formula  symmetry  theory  theoretical fundamental gap at the DD-RSH-CAM level [eV]  observed
vanadium(V) oxide (V2O5)  P42/m  DD-RSH-CAM  3.79  V2O5 (layered bulk V2O5, Pmmn): optical gap 2.35 eV (optical measurement from earlier literature)